Simulation summary

r2SCAN gives ZnPaGe2 (P4/mmm, tetragonal) a bulk modulus B0 of 109 GPa. r2SCAN+rVV10 gives the (110) surface of Li2BaAs (P4/nmm) a surface energy σ of 0.58 J/m2. the study of doping limits (r2SCAN+rVV10, against HSE06's band edges) predicts that Cu2GeSeS2 (Cc, monoclinic) has a p-type dopability limit above the valence band edge of -0.47 eV, an n-type pinning energy below the CBM of 0.23 eV and a minimum of the electron and hole doping limits of -0.47 eV. a hybrid's calculation of manganese's light (HSE06 ΔSCF on r2SCAN+U's structure, scaled to measurement) predicts that ZnMg3S4 (P-43m, cubic) has a Mn²⁺ emission energy of 2.172 eV. r2SCAN gives Al7Cu24Pt (Imm2, orthorhombic) a rigidity modulus of 56 GPa and a Young's modulus (Y) of 151 GPa. the study of a defect (r2SCAN, along one configuration coordinate) predicts that Ag on Cd's site in CdGaON (Pca21) has a full width at half height of the defect luminescence band at 300 K of 0.43 eV and a defect Huang-Rhys factor S of 10.0. r2SCAN+U gives YVW2O8 (P2/c) a rigidity modulus of 66 GPa and a Young's modulus (Y) of 175 GPa. r2SCANh gives IrIn15Se16S8 (Cm, monoclinic) a magnetic moment per atom of 0.00 Bohr magnetons per atom. r2SCAN gives Pt3Rh (I4/mmm, tetragonal) a rigidity modulus of 91 GPa and a Young's modulus (Y) of 243 GPa. Experiment gives Pt3Rh (alloy, Fm-3m) a Young's modulus of 201.3 GPa (compiled from Darling). PBEsol predicts that Ti3O4 (I4/mmm, tetragonal) has an enthalpy of formation of -2.91 eV atom⁻¹. r2SCAN+rVV10 predicts that Sn3Na2I8 (C2/m, monoclinic) has a bulk modulus B0 of 17 GPa. r2SCAN predicts that AlAg17Pt9 (R3m, rhombohedral) has a calculated energy band gap of 0.00 eV. the study of adsorption in HSE06 (starting from r2SCAN's structures) gives the (130) surface of Ta3SiC (Cmcm) an E_ads(H) from HSE06 of -0.881 eV. the study of doping limits (r2SCAN+rVV10, against HSE06's band edges) predicts that Ga2BaSiSe6 (P1, triclinic) has an n-type pinning energy below the CBM of 1.02 eV and a p-type dopability limit above the valence band edge of 0.73 eV. r2SCAN predicts that Zn3Li2Ge6O16 (P2_1, monoclinic) has a flatness of the minimum-surface-energy crystal shape of 1.07, a relative area of the most exposed facet family in the Wulff construction of 27 %, an average surface energy of the equilibrium crystal shape of 1.108 J/m2 and a 5 nm particle formation energy of -1.776 eV atom⁻¹. G₀W₀@r2SCAN (with r2SCAN's spin-orbit coupling added) predicts that InSiS3 (P-31m, trigonal) has a calculated spin-orbit-corrected G0W0 minimum direct gap of 3.25 eV and a calculated G0W0+SOC direct–fundamental gap difference of 0.68 eV. r2SCAN predicts that Ru16Si15Te (Fm-3m, cubic) has a calculated energy band gap of 0.00 eV. HSEsol gives Ga16Mg8OTe15Se16 (P1, triclinic) a volume per atom of 27.4 Å³ per atom. evGW0 predicts that Mg2Ga2SeS4 (P-3m1) has a calculated energy band gap of 2.21 eV. r2SCAN predicts that hexagonal gadolinium sesquioxide (P-3m1, trigonal) has a ρ_calc of 8.48 g/cm^3, a ΔE vs. competing phases of 30 meV per atom and an energy of cohesion of 7.00 eV atom⁻¹. When Gd2O3 (Ia-3) is measured, the density is 7.61 g/cm³. HSE06 (on a learned potential's structures, which DFT didn't relax again where its forces were small, with any size correction from that potential's own relaxations, and in HSE06's lattice) predicts that V2TeO6 (P4_2/mnm, tetragonal) has a copper interstitial migration energy along the most favorable pathway (HSE06) of 1.396 eV. r2SCAN+rVV10 gives PdTh2Si3 (Fmmm, orthorhombic) a bulk modulus B0 of 132 GPa. r2SCAN predicts that TiP-type HfAs(10-10) surface has a non-dissociative NH3 adsorption energy with the r2SCAN functional of -1.33 eV. r2SCAN predicts that VNi4Ge (C2/m) (remark: the magnetic order is undecided) has a magnetic moment per atom of 0.00 Bohr magnetons per atom. PBEsol+U+V (U and V by linear response) predicts that CaNb3O6 (Immm) (element: Nb) has a largest magnetic moment on any atom calculated with PBEsol+U+V of 0.40 Bohr magnetons. a fit to the RPA's screening (on r2SCAN's bands) predicts that Cu2AlBSe4 (I-4) has a screening wavenumber of 1.27 Å⁻¹. r2SCAN predicts that PdZn4 (I4/m) has a magnetic moment per atom of 0.00 Bohr magnetons per atom. r2SCAN+rVV10 gives K3OCl (Pnma, orthorhombic) a volume per atom of 26.1 Å³ per atom. r2SCAN predicts that RuSi31 (Cm, monoclinic) has an enthalpy of formation of 0.05 eV atom⁻¹. r2SCAN+rVV10 predicts that hafnium(IV) chloride (HfCl4) (P2/c, monoclinic) has a ρ_calc of 3.97 g/cm^3, a ΔE vs. competing phases of -508 meV per atom and an energy of cohesion of 4.56 eV atom⁻¹. Experiment gives HfCl4 (P2/c) a density of 3.9 g/cm³ and a cohesive energy of 4.33 eV per atom (heats of formation). r2SCAN predicts that PtMn3(20-21) surface (P6_3/mmc, hexagonal) has an E_vac − EF of 4.37 eV. PBEsol gives Cu4TlS3(001) surface (P4/mmm, tetragonal) a surface energy σ of 0.20 J/m2.